Calculated properties

GeSi5 (space group #119), -0.5% (110) biaxial strain by mBJ => theoretical direct gap Eg,dir 1.207 eV
cubic BaZrO3 (space group Pm-3m), +1.5% biaxial strain in the (001) plane by GW (G₀W₀@PBEsol) => theoretical direct gap Eg,dir 4.885 eV [experimental value: unstrained BaZrO3 (cubic perovskite, Pm-3m): smallest direct gap 4.86 eV (UV-visible transmittance)]
GaAl2Sb3 (space group Cc) by PBE+D3(BJ) => theoretical direct gap Eg,dir 1.006 eV
MgZn2O3 (space group P3m1), P3m1 order with 17% unlike pairs by PBE0 => theoretical direct gap Eg,dir 3.521 eV [experimental value: MgZn2O3 (alloy, P63mc): band gap 3.99 eV (film, optical transmission)]